Calculated properties

DFT (PBEsol) run on Ga2AlP3 (Imm2) finished: static dielectric constant = 12
DFT (PBEsol) run on Sr2HfSiO6 (Fm-3m) finished: static dielectric constant = 23
DFT (PBE) run on corundum-type Ga2O3 finished: static dielectric constant = 16 [experiment: Ga2O3 (alpha, corundum, R-3c): static permittivity 12.14 (film, in the basal plane, 300 K, infrared ellipsometry with LST relation)]
DFT (PBEsol) run on Ba2ScTaO6 (Pmm2), -3% biaxial strain in the (010) plane, other dimensions held (remark: doubtful) finished: static dielectric constant = 47
r2SCAN meta-GGA run on BCT-ZnO (remark: doubtful) finished: static dielectric constant = 9 [experiment: ZnO (P63mc): static permittivity 9.26]
DFT (PBEsol) run on CdZnS2 (P-4m2), +2.25% biaxial strain in the (001) plane, other dimensions held (remark: doubtful) finished: static dielectric constant = 10
DFT (PBEsol) run on MgZnTe2 (P3m1), (0001) biaxial strain, ε = +0.8% (remark: doubtful) finished: static dielectric constant = 10
r2SCAN meta-GGA run on WZ InP, +1% uniaxial deformation along [0001] (remark: doubtful) finished: static dielectric constant = 12 [experiment: unstrained InP (zincblende, F-43m): static permittivity 12.6 (300 K)]
DFT (PBEsol) run on Al4PAs3 (Cm), (001) biaxial strain, ε = -2.25% finished: static dielectric constant = 11
DFT (PBEsol) run on BaPbHf2O6 (Pmm2), +2.4% [001] uniaxial strain, lateral dimensions fixed finished: static dielectric constant = 63
r2SCAN meta-GGA run on β-Si3N4, (0001) biaxial strain, ε = -2.4% finished: static dielectric constant = 8 [experiment: unstrained Si3N4 (β, P63/m): static permittivity 7.9 (ceramic, 298 K)]
DFT (PBE) run on Li2PbTeO6 (R3) (remark: doubtful) finished: static dielectric constant = 18
DFT (PBE) run on Ga2CS (R3m), +2% uniaxial deformation along [0001] (remark: doubtful) finished: static dielectric constant = 13
DFT (PBEsol) run on Ba2ZrPbO6 (I4/m) finished: static dielectric constant = 31
DFT (PBEsol) run on TiSi2O6 (C2), +1% biaxial strain in the (100) plane finished: static dielectric constant = 6
DFT (PBEsol) run on SrAgSF (P4/nmm), -3.6% uniaxial deformation along [001] (remark: doubtful) finished: static dielectric constant = 17
DFT (PBE) run on cubic BaZrO3, (001) biaxial strain, ε = -2.25% (remark: doubtful) finished: static dielectric constant = 117 [experiment: unstrained BaZrO3 (perovskite, Pm-3m): static permittivity 40 (ceramic)]
DFT (PBEsol) run on InAlO3 (P63/mmc), -0.5% uniaxial deformation along [0001] finished: static dielectric constant = 10
DFT (PBEsol) run on Al3PAs2 (P3m1) finished: static dielectric constant = 11
DFT (PBE) run on YScGaN3 (P3m1) finished: static dielectric constant = 58
DFT (PBE) run on wurtzite ZnS (P63mc), -0.5% uniaxial strain along [0001] finished: static dielectric constant = 9 [experiment: unstrained ZnS (F-43m): static permittivity 8.9 (300 K, oscillator fit to infrared reflectivity)]
DFT-LDA run on TiSi3C4 (P3m1) (remark: doubtful) finished: static dielectric constant = 16
DFT (PBEsol) run on wurtzite MgTe, (10-10) biaxial strain, ε = +1.5% finished: static dielectric constant = 8 [experiment: unstrained MgTe (β, wurtzite, P63mc): static permittivity 6.1]
DFT (PBEsol) run on Na2SnO3 (Cmcm) finished: static dielectric constant = 13
DFT (PBE) run on KNaCl2 (P-3m1) finished: static dielectric constant = 6
PBE+D3(BJ) run on tetragonal BiOCl, +1% uniaxial deformation along [001] finished: static dielectric constant = 40
DFT (PBE) run on GaAlN2 (P3m1) finished: static dielectric constant = 10
DFT (PBEsol) run on Na3SbS4 (I-43m), +2.25% shear strain between [001] and [110] finished: static dielectric constant = 13
DFT (PBEsol) run on cubic Cs3AlF6, -1% uniaxial deformation along [110] finished: static dielectric constant = 12
DFT (PBEsol) run on forsterite (Mg2SiO4) (Pnma), at 4.5 gigapascals finished: static dielectric constant = 7 [experiment: Mg2SiO4 (forsterite, orthorhombic, Pnma) at ambient pressure: static permittivity 6.2]
PBE+D3(BJ) run on zinc-blende BP (F-43m), -0.5% uniaxial strain along [111] finished: static dielectric constant = 9 [experiment: unstrained BP (cubic, F-43m): static permittivity 11 (298 K)]
DFT (PBEsol) run on Ge2ZrSnO6 (R3m) finished: static dielectric constant = 16